When epsilon-FeSi-type NiSi (under uniaxial strain of -1.2% in the [111] direction) is calculated with PBEsol+DMFT, the maximum dynamically screened moment of a d shell in the paramagnetic state is 0.028 μ_B, the maximum equal-time d-shell moment is 0.962 μ_B and the m*/m_band is 1.114. When ordered BaAl0.5Ga1.5Te4 (P-42m) is calculated with N12, the V/N is 35 A^3/atom. We ran PBEsol on Ga7As6Sb (R3m) and found that its bulk modulus B_0 is 65 GPa. We ran SevenNet-0 (machine-learned potential) on Na2PbOTe (P4/mmm) and found that its C44 is 20.91 GPa, its polycrystalline Poisson's ratio ν (Hill average) is 0.284, its polycrystalline longitudinal elastic wave velocity v_l is 3.696 km s⁻¹, its speed of sound (shear waves, polycrystal) is 2.031 km s⁻¹ and its elastic Debye temperature θ_D is 238.2 K. We ran PBEsol on InGa2Al2Sb5 (I-4m2) (remark: without LO-TO splitting) and found that its ω_max(Γ) is 328 cm^-1. When Ba2C3 (Pnnm) is calculated with vdW-DF3-opt1, the V/N is 23 A^3/atom. We ran PET-OMAD-S (machine-learned potential) on SrAl5 (F-43m) and found that its formation energy per atom is 0.0 eV/atom. When SnPtO4 (I41md) is calculated with AM05, the hole conductivity effective mass (directional harmonic mean) is 2.024 m0. We ran BEEF-vdW on WMo2Cr (F-43m) and found that its shear modulus (VRH average) is 121.0 GPa, its isotropic Young's modulus in the Voigt–Reuss–Hill (VRH) scheme is 314.5 GPa, its C11 is 465.0 GPa, its C12 is 160.4 GPa, its C44 is 103.7 GPa and its polycrystalline Poisson's ratio ν (Hill average) is 0.300. We ran PBEsol on ordered BaRhSi1.5Ge1.5 (C2) (under uniaxial strain of -0.75% in the [001] direction) (remark: without LO-TO splitting) and found that its ω_max(Γ) is 350 cm^-1. When ScTa5 (Cmmm) is calculated with PET-OMAD-S (machine-learned potential), the V/N is 18 A^3/atom. We ran r²SCAN on cubic Mg2Ge and found that its formation energy per atom is -0.4 eV/atom. When Mg2Ge (Fm-3m) is measured, the formation enthalpy is -120 kJ/mol, or -0.4 eV/atom (most negative of the published measurements). When Be2Zn2Se3S (Cm) is calculated with r²SCAN+D3(BJ), the V/N is 19 A^3/atom. When In2Ga2S3Se (P3m1) is calculated with PET-MAD-S 1.6+D3(BJ) (machine-learned potential), the V/N is 25 A^3/atom. We ran r²SCAN+SOC on Cd5ZnSSe5 (R3) (remark: doubtful: it includes the strain energy of another functional's geometry) and found that its formation energy per atom is -0.8 eV/atom. We ran PBEsol on MoN2 (P63/mmc) (under 5 GPa) (remark: without LO-TO splitting) and found that its ω_max(Γ) is 1165 cm^-1. We ran WC on ordered Al0.6Ga0.4As (Imm2) and found that its calculated energy band gap is 1.2 eV. We ran LDA on Al2TeSe4 (I4/m) (remark: doubtful: the k-points may have missed a band edge, or a crossing of bands) and found that its calculated energy band gap is 1.3 eV. When NiWO4 (P2/c) is calculated with BEEF-vdW (remark: not the ground state), the V/N is 11 A^3/atom. Experiment gives it a volume of 10.65 Å³/atom (diffraction). We ran PBEsol+DMFT on Cu3AlS4 (I-42m) (under uniaxial strain of +1.5% in the [001] direction) and found that its maximum dynamically screened moment of a d shell in the paramagnetic state is 0.035 μ_B, its maximum equal-time d-shell moment is 0.486 μ_B and its m*/m_band is 1.033. When ottemannite (Sn2S3) (Pnma) (+1.5% uniaxial strain along [010], other dimensions held) is calculated with HSE06, the calculated smallest valence-to-conduction band gap at the same k-point is 1.681 eV, the strain-induced change in total energy is 1.476 meV/atom and the stress along the uniaxial loading direction (positive for tension) is 1.228 GPa. When ZrHfMo (I4mm) (fixed ZrNbMo cell) is calculated with LDA, the electronic density of states near the Fermi level (within about 0.2 eV) is 1.479 states/eV per atom and the ⟨v_F⟩ is 3.168 10⁵ m/s. We ran HSE12s on zhangpeishanite (BaFCl) (remark: without LO-TO splitting) and found that its ω_max(Γ) is 284 cm^-1. We ran r²SCAN on CdSiPBi (I212121) (under uniaxial strain of +1.2% in the [010] direction) and found that its a-axis length is 5.854 Å, its unit cell dimension b is 6.330 Å, its c lattice constant is 11.56 Å, its D_calc is 5.899 g/cm³, its average nearest-neighbor distance is 2.478 Å and its shortest Cd–neighbor distance in the first coordination shell is 2.655 Å.